YbPb3 (Pm-3m): theory against experiment

Formation energy
- expt.: -35.37 kcal/mol, or -0.3834 eV/atom (formation enthalpy, AuCu3 type, 298 K, DTA)
- expt.: -152.4 kJ/mol, or -0.3949 eV/atom (formation enthalpy, 298 K, Knudsen effusion mass spectrometry)
- expt.: -154 kJ/mol, or -0.399 eV/atom (formation enthalpy, 300 K, calorimetry)
- calculated, r2SCAN: -0.413 eV/atom

Lattice constant a
- expt.: 4.867 Å (diffraction)
- calculated, r2SCAN: 4.868 Å

Volume
- expt.: 28.82 Å³/atom (diffraction)
- calculated, r2SCAN: 28.81 Å³/atom
- calculated, PBEsol: 27.88 Å³/atom
- calculated, PET-OMat-S (machine-learned potential): 29.09 Å³/atom